C2H6N6 (P21/c): theory against experiment

### Volume
| source | value | notes |
|---|---|---|
| r²SCAN+rVV10 | 8.14 Å³/atom | calculated |
| lab | 8.79 Å³/atom | 93 K, diffraction |